According to PBE+D3(BJ), In<sub>3</sub>GaTeSe<sub>3</sub> (P3m1) (uniaxially strained by -2.4% along [1-100]) has an energy relative to the unstrained cell of 2.822 meV/atom and a uniaxial stress, positive in tension of -1.229 GPa.
According to PET-OMat-S (machine-learned potential), Fe<sub>5</sub>Pt<sub>2</sub>Ni<sub>3</sub> (P2/m) has an energy of formation of -0.11 eV/atom.
According to r2SCAN, Pb<sub>3</sub>HfSn<sub>2</sub>O<sub>9</sub> (Cmmm) (remark: doubtful) has a mean electron mass of 0.32 m_e.
According to SevenNet-0 (machine-learned potential), Zn6O4SeS (P-3m1) (remark: without LO-TO splitting) has a top optical phonon of 431 cm-1.
According to PBE, CoAgCu<sub>2</sub> (R-3m) has a net moment of 0.40 μB/atom.
According to PBE, body-centered cubic Au has a density of 18.16 g/cm³, a mean distance to the nearest neighbour of 2.860 Å, a lattice constant a of 3.302 Å and a mean distance from the Au site to its 8 nearest neighbours of 2.860 Å. As measured, Au (fc cubic, Fm-3m) has a density of 19.3 g/cm³ (293 K).
According to LDA, α-SnSe (Pnma) (remark: doubtful: the k-points may have missed a band edge, or a crossing of bands) has a computed band gap of 0.40 eV. In the lab, SnSe (Pnma) shows a band gap of 0.86 eV (layered orthorhombic, 298 K).
At the PBE level, HfTaZr<sub>2</sub>Si<sub>4</sub> (Pmmm) (remark: doubtful: it includes the strain energy of another functional's geometry) shows an energy of formation of -0.44 eV/atom.
According to PBE, TlSnF3 (Pm-3m) has a volume of 20.8 Å³/atom.
According to PBE0@PBE, SnCO<sub>4</sub> (I-4) ((001) in-plane biaxial strain of +1.2%) has a computed band gap of 5.10 eV.
At the SCAN level, WC-type NbN (P-6m2) shows a computed band gap of 0.00 eV. In experiments on NbN (phase not stated), the band gap is 0 eV (a metal, no gap).
According to LDA, a sheet of MoTe2 (-0.5% biaxial strain in its plane) has an electron affinity of 3.90 eV.
According to MACE-MPA-0 (machine-learned potential), CdCoO<sub>2</sub> (R-3m) ((11-20) in-plane biaxial strain of -1.2%) has a volume of 11.7 Å³/atom.
According to GLLB-SC, In<sub>3</sub>Al<sub>2</sub>BN<sub>6</sub> (P31m) (+1% strain along [0001], no Poisson relaxation) has a computed smallest direct gap of 1.597 eV.
At the PBE+D3(BJ) level, WMoSSe<sub>3</sub> (Pmn2<sub>1</sub>) shows an energy of formation of -0.70 eV/atom.
At the LDA level, WReS<sub>2</sub>Se<sub>2</sub> (P3m1) shows a density of states within about 0.4 eV of the Fermi level of 0.456 states/eV per atom and a largest spin moment on one atom of 0.001 μB.
According to PBE, SiGe (P6<sub>3</sub>/mmc) has a density of 4.561 g/cm³, a mean distance to the nearest neighbour of 2.639 Å, a lattice constant a of 3.811 Å, a lattice constant c of 5.831 Å and a shortest distance from Si to another atom of 2.639 Å.
At the PBE0 level, RbO4I (F-43m) (at 6 GPa) shows a computed smallest direct gap of 4.200 eV.
According to SevenNet-l3i5 (machine-learned potential), Zn<sub>3</sub>PAs (P-6m2) (remark: without LO-TO splitting) has a top optical phonon of 321 cm-1.
At the PBEsol level, K<sub>4</sub>ZnAs<sub>2</sub> (R-3m) shows a bulk modulus of 17 GPa.
According to PBEsol, In<sub>2</sub>Ga<sub>3</sub>N<sub>5</sub> (C2) (uniaxially strained by -2% along [010]) has a lattice constant a of 10.49 Å, a lattice constant b of 4.603 Å, a lattice constant c of 7.432 Å, a density of 6.607 g/cm³, a mean distance to the nearest neighbour of 1.988 Å and a shortest distance from Ga to its first shell of neighbours of 1.945 Å.
According to PBEsol, TiNbCo<sub>4</sub> (F-43m) ((110) in-plane biaxial strain of +1.5%) has a volume of 12.2 Å³/atom.
At the PBE+D3(BJ) level, CaCl<sub>2</sub> (R-3m) (in the unit cell of CdCl<sub>2</sub>) shows a lowest optical phonon at the zone centre (negative if imaginary) of 169.7 cm⁻¹, a mean electronic relative permittivity of 2.949, a long-wavelength refractive index (mean over directions) of 1.717 and a birefringence (extraordinary less ordinary index) of -0.056. Experimentally, unstrained CaCl2 (hydrophilite, Pnnm) has a refractive index of 1.605 (at 589 nm).
At the LDA+SOC level, WMoTe<sub>4</sub> (P-6m2) shows a volume of 24.0 Å³/atom.
At the PET-MAD-S 1.6+D3(BJ) (machine-learned potential) level, PbMg<sub>3</sub>S<sub>4</sub> (R3m) (pressure: 3 GPa) shows a volume of 23.6 Å³/atom.
At the PBEsol level, BaSrTi2O6 (Fm-3m) (-3% biaxial strain in the (111) plane) shows a lattice constant a of 7.779 Å, a density of 5.888 g/cm³, a mean distance to the nearest neighbour of 2.097 Å, a shortest distance from Ti to its first shell of neighbours of 1.944 Å, a longest distance from Ti to its first shell of neighbours of 1.945 Å and a strain normal to the (111) plane of 1.909 %.
At the PW91 level, PbGe (F-43m) shows a density of states within about 0.2 eV of the Fermi level of 0.195 states/eV per atom and a mean Fermi velocity of 7.725 10⁵ m/s.
At the r²SCAN+rVV10 level, SnMoS<sub>2</sub>Se<sub>2</sub> (P3m1) ((0001) in-plane biaxial strain of +1.5%) shows a strain normal to the (0001) plane of -0.991 %.
At the PBEsol level, HfFeCo3Ni3 (P4mm) shows a density of states within about 0.2 eV of the Fermi level of 0.842 states/eV per atom, a spin polarisation near the Fermi level of -61.37 % and a largest spin moment on one atom of 2.831 μB.
According to LDA, BN (P-6m2) (-1.6% biaxial strain in the (0001) plane) has a computed band gap of 4.24 eV. Measurements on unstrained BN (P-6m2) find an optical gap of 6.04 eV (deep-UV cryogenic micro-photoluminescence of the exciton).
At the EAM (force field) level, PdAu (R-3m) ((0001) in-plane biaxial strain of +2.4%) shows a lowest optical phonon at the zone centre (negative if imaginary) of 74.37 cm⁻¹.
At the r²SCAN+rVV10 level, Ga<sub>3</sub>B<sub>3</sub>N<sub>5</sub>P (P3m1) shows a volume of 9.8 Å³/atom.